{"formula": "NiAgAl3", "sg": "R3m", "case": "(11-20) surface, 4.2 Å film", "xc": "r2SCAN", "remark": "doubtful: the cells may differ in a second way, such as a distortion that only some of them made, so their differences needn't come from the stated change", "surface energy σ [J/m2]": 1.2}
{"formula": "LaNiCuSi₂(100) slab", "sg": "I-4m2", "case": "8.2 Å thick layer", "xc": "rev-vdW-DF2", "remark": "doubtful: it includes the strain energy of another functional's geometry", "surface energy σ [J/m2]": 1.7}
{"formula": "Cu6ZnO8", "sg": "I4/mmm", "case": "Se substituting for O, 1 in 16", "xc": "PBEsol", "substitution energy E_sub [eV]": 2.5}
{"formula": "MoSi2-type Ti₂Pd", "sg": "I4/mmm", "case": "scandium-on-titanium substitution, substitution level 1/18", "xc": "r2SCAN", "density of electronic states g(E) within roughly 0.4 eV on either side of the Fermi level [states/eV per atom]": 0.705}
{"formula": "TaVO₅", "sg": "Pnma", "case": "cadmium-on-vanadium substitution, substitution level 1/4", "xc": "r2SCAN+rVV10", "total magnetic moment per cell [μ_B]": 3, "highest spin moment of any atom [μ_B]": 1.065}
{"formula": "AcHO2", "sg": "P21/m", "case": "(100) surface, 8.7 Å film", "xc": "r2SCAN", "VBM depth below vacuum [eV]": 4.6}
{"formula": "rock-salt LuS", "sg": "Fm-3m", "case": "Cl substituting for S, 25% Cl", "xc": "PBEsol", "density of electronic states g(E) within roughly 0.4 eV on either side of the Fermi level [states/eV per atom]": 0.481}
{"formula": "SrGeF₆", "sg": "R-3m", "xc": "PBEsol", "Θ_D (elastic) [K]": 318.2}
{"formula": "SnGeTe₂", "sg": "Fdd2", "case": "neutral germanium vacancy, 32-atom host supercell, chemical potentials taken from the elemental phases", "xc": "r2SCAN", "formation energy [eV]": 0.3}
{"formula": "CsCl-type BaSe", "xc": "PBEsol", "mean atomic volume [Å^3/atom]": 30, "experimental value": "BaSe (Fm-3m): volume = 35.94 Å³/atom (diffraction)"}
{"formula": "MnSnSb₂O₈(010) slab", "sg": "Cmmm", "case": "10.2 Å thick layer", "xc": "r2SCAN", "remark": "not the ground state", "work function Φ [eV]": 5.6}
{"formula": "Fe3Pd2Pt2Ni2", "sg": "Cm", "xc": "OFR2", "total magnetic moment per atom [μ_B/atom]": 1.3}
{"formula": "Fe5Ir4", "sg": "I4/mmm", "case": "(100) surface, 7.8 Å film", "xc": "r2SCAN", "work function Φ [eV]": 4.5}
{"formula": "Cd₃Hg₂SeTe₄", "sg": "R3m", "xc": "HSE06", "calculated smallest direct gap [eV]": 0.605}
{"formula": "FeCo₂S₄", "sg": "I4₁/amd", "case": "chromium-on-iron substitution, substitution level 1/4", "xc": "HSE06", "remark": "doubtful: the cells may be in different spin or electronic states, so their differences needn't come from the stated change", "density of electronic states g(E) within roughly 0.4 eV on either side of the Fermi level [states/eV per atom]": 0.326}
{"formula": "La6ZrO12", "sg": "R-3", "case": "neutral O vacancy (next to 4 La), 38-atom cell", "xc": "PBEsol", "density of electronic states g(E) within roughly 0.4 eV on either side of the Fermi level [states/eV per atom]": 0.864}
{"formula": "HfTi₄MoN₆(100) slab", "sg": "C2/m", "case": "9.1 Å thick layer", "xc": "r2SCAN", "surface energy σ [J/m2]": 2.6}
{"formula": "Ti3Mo3Ge2Si", "sg": "P-62m", "case": "(10-10) surface, 18.1 Å film", "xc": "PBEsol", "surface energy σ [J/m2]": 2.3}
{"formula": "Ca₂Ag₂AlGa₅", "sg": "Amm2", "xc": "r2SCAN", "density of electronic states g(E) within roughly 0.4 eV on either side of the Fermi level [states/eV per atom]": 0.330, "E_mix (ref. CaAgGa₃ and CaAgAl₃, both I4mm) [meV/atom]": 17.13}
{"formula": "RbAu₂AsS₄(100) slab", "sg": "I222", "case": "9.3 Å thick layer", "xc": "HSE06", "calculated smallest direct gap [eV]": 2.195}
{"formula": "Lu₂HfIn₅", "sg": "Cmmm", "xc": "optB88-vdW", "density of electronic states g(E) within roughly 0.4 eV on either side of the Fermi level [states/eV per atom]": 0.637}
{"formula": "CsIF", "sg": "I4/mmm", "xc": "HSE06", "calculated E_g [eV]": 2.9}
{"formula": "SrLaIr", "sg": "P3m1", "case": "cerium-on-lanthanum substitution, substitution level 1/9", "xc": "PET-OMat-S (machine-learned potential)", "substitution energy E_sub [eV]": 0.2}
{"formula": "Sc3PTe", "sg": "P21/m", "case": "Br substituting for Te, 1 in 6", "xc": "HSE06", "density of electronic states g(E) within roughly 0.4 eV on either side of the Fermi level [states/eV per atom]": 0.557}